Computed values

crystal; symmetry; system; theory; theoretical bandgap energy [eV]; observed
rhombohedral strontium metaplumbate (SrPbO3); R-3; -; HSE06; 2.86; SrPbO3 (Pnma): band gap 1.76 eV (optical)
cubic Ac2Ge3O9; I23; start: HSE06; GW (G0W0 from HSE06); 4.23; -
orthorhombic lithium borofluoride (LiBF4); Cmcm; -; HSE06; 11.24; -
GeS; C2/m; -; HSE06; 1.47; GeS (orthorhombic): band gap 1.6 eV (indirect)
orthorhombic Ca2Pd2Hg; Immm; -; r²SCAN; 0.00; -
LiAlO2; I-42d; -; HSE06; 6.96; -
rhombohedral CsPCl6; R-3; -; r2SCAN+rVV10; 2.29; -
PbGa2O4; Ama2; -; r²SCAN; 4.01; -
monoclinic Rb3P4F3; P2/m; -; HSE06; 1.74; -
TiGeF6; R-3; -; HSE06; 3.86; -
Li4BeP2; R3m; -; HSE06; 1.91; -
AgFeS2; I-42d; -; HSE06; 1.86; AgFeS2 (I-42d): band gap 0.88 eV (nanostructure, optical measurements on nanowire ensembles)
wurtz-stannite Li2CdSiS4; -; -; an optimally tuned hybrid with spin-orbit coupling; 4.83; band gap 3.76 eV (orthorhombic)
orthorhombic Na5AsS4F2; Amm2; -; GW (G0W0 from r2SCAN); 4.11; -
Li2Mg2TeO6; C2/m; -; HSE06; 5.08; -
CaAl2P2; R-3m; -; HSE06; 0.80; -
cubic CsBeVO4; F-43m; -; HSE06; 4.96; -
CaIn2SnO6; R3; -; HSE06; 3.35; -
BiInSe3; R-3m; no spin; HSE06+D3; 0.86; BiInSe3 (alloy, R-3m): band gap 0.85 eV (film, optical)
rhombohedral Li2Sn2Te3; R-3m; -; HSE06; 0.99; -
monoclinic potassium orthomolybdate (K2MoO4); C2/m; -; r2SCAN+rVV10; 4.78; -
Li2SnF6; P-31m; -; HSE06; 7.88; -
hexagonal Zr3Ti2Si3B; P63/mcm; -; r²SCAN; 0.00; -
monoclinic SrMgGe2O6; C2/m; -; HSE06; 5.47; -
tetragonal SrPbTi2O6; P4mm; -; HSE06; 2.79; Pb0.5Sr0.5TiO3 (alloy): optical gap 3.55 eV (film)
cubic Rb2Li6Pd; Fm-3m; -; r²SCAN; 0.00; -
rhombohedral scandium oxide chloride (ScOCl); R-3m; -; DD-r2SCANH; 6.40; -
triclinic Co3RhP8; P1; -; HSE06; 0.60; -
Li2Mo2O7; C2/m; -; HSE06; 4.23; -
orthorhombic platinum diphosphide (PtP2); Pnnm; -; r²SCAN; 0.17; -
YPtH3; Pm-3m; -; PBEsol; 0.00; -
orthorhombic RbNa2Bi; Pmmn; -; r2SCAN+rVV10; 0.27; -